Within PBE, a (112̄0)-oriented surface of ordered Ga₀.₄Al₀.₆As (R3m) (6.1 Å thick film) is found to have a surface energy of 0.7 J/m2.
A (001)-oriented surface of MoSi2-type Au₂Al (I4/mmm) (8.7 Å thick film) was studied in PET-OMAD-S (machine-learned potential), where its surface energy equals 1.4 J/m2.
In experiments on Rh2O3 (III, Pbca), the band gap is 1.2 eV. Within HSE06@PBE, α-rhodium sesquioxide is found to have a calculated lowest direct band-gap energy E_dir of 2.179 eV.
Nb₆PbSi (Pm3̄) was studied in r2SCAN, where its Hill-averaged shear modulus G_H equals 62.74 GPa, its Young's modulus (Voigt–Reuss–Hill average) equals 168.2 GPa, its ν_VRH equals 0.340, its polycrystalline P-wave velocity equals 5.348 km s⁻¹, its transverse elastic wave velocity in the polycrystal equals 2.630 km s⁻¹ and its elastic Debye temperature θ_D equals 334.6 K.
Within B3LYP, a (112̄0)-oriented surface of ordered Sc₀.₂₅In₀.₂₅Al₀.₅N (P3m1) (6.6 Å thick film) is found to have a calculated lowest direct band-gap energy E_dir of 2.924 eV.
A (001)-oriented surface of NaCl-type calcium selenide (14.7 Å thick film) was studied in PBEsol, where its surface energy equals 0.4 J/m2.
Within PBEsol, a sheet of SnGe2Sb6Te12 is found to have an electron affinity of 4.1 eV.
The (010) surface of Ga3PAs2 (Imm2) (18.0 Å film) was studied in PBE+D4, where its electron affinity equals 4.0 eV.
Within PBE+D3(BJ), neutral Se_Pt (site 1 of 3) in ordered PtSe₁.₅Te₀.₅ (P3̄m1) (supercell size: 36 atoms) is found to have a mean outward NN displacement Δr around the defect of 0.153 Å and a largest displacement of a host atom of 0.155 Å.
LaScTe₃ (P3m1) was studied in PBE0, where its calculated bandgap equals 2.4 eV.
ordered ZnTe₀.₅Se₀.₅ (Pmc2₁) was studied in PW91, where its effective mass of electrons equals 0.09 mₑ.
A nanosheet of BiSb₅Te₉ (Cm) (number of layers: 2) was studied in r2SCAN+D3(BJ), where its electron affinity equals 4.3 eV.
Within WC, a (0001)-oriented surface of α-quartz germania (5.7 Å thick film) is found to have an electron affinity of 5.9 eV.
Measurements on AlH3 (Pnnm) find a volume of 9.52 Å³/atom (293 K, diffraction). AlH3 (Fd-3m) was studied in r2SCAN, where its V/N equals 11 Å³ per atom.
Within PBEsol, As_Ge (site 5 of 6) in Sn₅SiGe₆ (P3m1) (As doping level: 16.7%) is found to have an a of 4.296 Å, a unit-cell parameter c of 20.65 Å, an avg. dopant–NN distance (4 neighbors) of 2.504 Å and a per-atom volume change ΔV/V_0 of 0.896 %.
Experimentally, SiO2 (amorphous) has an ionisation energy of 9.4 eV. Within r2SCAN+D4, a (110)-oriented surface of beta-cristobalite silicon dioxide (I4̄2d) (8.8 Å thick film) is found to have an ionization potential of 8.4 eV.
A (112̄0)-oriented surface of ordered In₀.₂₅Ga₀.₇₅Sb (R3m) (11.2 Å thick film) was studied in r2SCAN, where its ionization potential equals 4.7 eV.
A (111)-oriented surface of disodium oxide (Fm3̄m) (16.0 Å thick film) was studied in MACE-MPA-0 (machine-learned potential), where its surface energy equals 0.3 J/m2.
The (010) surface of NbW2SiGe5 (Cm) (4.7 Å film) was studied in PBEsol, where its work function φ equals 4.5 eV.
Ni2AlIn5 (P2/m) was studied in vdW-DF-cx, where its density of electronic states g(E) within roughly 0.4 eV on either side of the Fermi level equals 0.426 states/eV per atom.
Ga6PN5 (P31m) was studied in PET-OMat-S (machine-learned potential), where its Hill-averaged shear modulus G_H equals 92.34 GPa, its Young's modulus (Voigt–Reuss–Hill average) equals 227.7 GPa, its highest Γ-point phonon frequency of the simulation cell equals 622.1 cm⁻¹, its alloy formation enthalpy from the P3m1 parent compounds GaP and GaN equals 104.9 meV per atom, its ν_VRH equals 0.233 and its Vickers hardness predicted by an empirical model equals 13.94 GPa.
Within SevenNet-0+D3(BJ) (machine-learned potential), ordered Hf₀.₇₅Ti₀.₂₅S₂ (P2/m) is found to have a Hill-averaged shear modulus G_H of 25.74 GPa, a Young's modulus (Voigt–Reuss–Hill average) of 64.95 GPa and a ν_VRH of 0.262.
Experimentally, VCo2Al (Fm-3m) has a = 5.772 Å (L2_1). Within PBEsol, Heusler VCo₂Al is found to have an a of 5.685 Å, a D_calc of 7.078 g/cc, an average nearest-neighbour interatomic distance of 2.462 Å and a min. internuclear distance of 2.462 Å.
Within PBE, a (100)-oriented surface of YMnAs₂ (P4/nmm) (5.8 Å thick film) is found to have a work function φ of 4.0 eV.
Neutral V_Se (6-fold site) in a sheet of Sc₂Se₂Te (supercell size: 35 atoms) was studied in PBE (remark: doubtful), where its electron affinity equals 4.8 eV.
CrMn3Te4 (P-3m1) was studied in PBEsol (remark: not the ground state), where its V/N equals 21 Å³ per atom.
The (100) surface of MoCoNiCu (I-4m2) (3.6 Å film) was studied in PBE, where its surface energy equals 2.0 J/m2.
Neutral Geᵢ in 2H-germanium (48-atom cell, μ_i = μ_i(pure element)) was studied in SevenNet-0 (machine-learned potential), where its defect formation energy equals 1.2 eV.
In experiments on CaCo2As2 (I4/mmm), the ordered moment is 0.37 μB (for Co, 10 K, saturation magnetisation). CaCo2As2 (I4/mmm) was studied in r2SCAN, where its density of electronic states g(E) within roughly 0.4 eV on either side of the Fermi level equals 0.481 states/eV per atom, its spin polarization near the Fermi level equals 8.07 % and its largest on-site spin moment equals 0.837 μB.
A (100)-oriented surface of Ga₃As₂Sb (I4̄m2) (8.2 Å thick film) was studied in PBE (remark: doubtful: it includes the strain energy of another functional's geometry), where its surface energy equals 0.5 J/m2.
Sn_Sb (next to 1 Al and 3 In) in ordered In₀.₄Al₀.₆Sb₀.₄As₀.₆ (Cm) (substituted fraction x = 1/6) was studied in SevenNet-0+D3(BJ) (machine-learned potential), where its substitution energy E_sub equals 0.4 eV.
A (101̄0)-oriented surface of silver subfluoride (Ag₂F) (5.1 Å thick film) was studied in r2SCAN+D3(BJ) (remark: doubtful: it includes the strain energy of another functional's geometry), where its surface energy equals 0.9 J/m2.